Calculations on copper silver selenide (Cmcm, orthorhombic) with MACE-MPA-0+D3(BJ) (machine-learned potential) yield a lowest zone-center optical phonon frequency (negative if imaginary) of 37.78 cm^-1. With MACE-MPA-0 (machine-learned potential), we obtain for hafnium germanate (Pmn21, orthorhombic) a Hill-averaged shear modulus G_H of 101.1 GPa, a VRH Young's modulus of 259.1 GPa, a Poisson's ratio ν_H in the Hill approximation of 0.282, a longitudinal sound velocity v_l (polycrystalline) of 6.536 km s⁻¹, a v_t (polycrystal) of 3.601 km s⁻¹ and a θ_D from the mean sound velocity of 534.2 K. Calculations on ordered Cd0.5Zn0.5Sc2O4 (F-43m, cubic) with MACE-MPA-0+D3(BJ) (machine-learned potential) yield a lowest zone-center optical phonon frequency (negative if imaginary) of 113.0 cm^-1. Calculations on zinc silicon nitride (P21/c, monoclinic) (-1.5% equibiaxial strain in (001)) with hybrid DFT (HSE06) yield a theoretical band-gap energy of 4.54 eV. Calculations on silver nickelate (P63/mmc, hexagonal) with DFT (PBE) yield an average volume per atom of 11.7 Å3/atom. When AgNiO2 (R-3m) is measured, the volume is 11.45 Å³/atom (diffraction). Calculations on GaTa2Sc2As (F222, orthorhombic) (-0.8% equibiaxial strain in (010)) with PET-MAD-S 1.6 (machine-learned potential) yield an average volume per atom of 17.7 Å3/atom. Calculations on a sheet of In6Se5S with DFT (PBE) yield a theoretical lowest direct bandgap of 1.509 eV. With DFT (PBE), we obtain for ordered Mg0.5Zn0.5O (P3m1, trigonal) (+0.8% equibiaxial strain in (0001)) an electron band mass of 0.27 m_e. With BLYP, we obtain for rock-salt niobium carbide (Fm-3m, cubic) (1.5 GPa) a theoretical band-gap energy of 0.00 eV. In the lab, NbC (Fm-3m) at ambient pressure shows a band gap of 0 eV (a metal, no gap). Calculations on Ti3Sr2BaO9 (P-3m1, trigonal) with DFT (PBE) yield an average volume per atom of 12.5 Å3/atom. Calculations on ordered In1.5Al1.5N2Sb (P3m1, trigonal) with PBE+D3(BJ) yield a theoretical band-gap energy of 0.00 eV. With DFT (PBEsol), we obtain for barium iron tantalate (Fm-3m, cubic) an average volume per atom of 13.2 Å3/atom.